According to rVV10, C6H18Cr2N12 (space group R-3) (at 2 GPa) has a largest single-site spin moment (m_max) of 2.645 μB.
At the r2SCAN+D3(BJ) level, C8H6N2S6 (space group P21/c, no. 14) (at 0.5 gigapascals) shows a lattice parameter along the a axis of 3.913 Å, a lattice parameter b of 9.840 Å, a unit-cell edge length c of 14.80 Å, a calculated density of 1.889 g/cm3, a nearest-neighbor distance averaged over all atoms of 1.351 Å and a minimum distance from C to its nearest neighbors of 1.084 Å. Measurements on C8H6N2S6 (P21/c) find a = 4.046, b = 9.986, c = 14.858 Å (single crystal, 150 K, single-crystal X-ray diffraction, on the paper's own axes).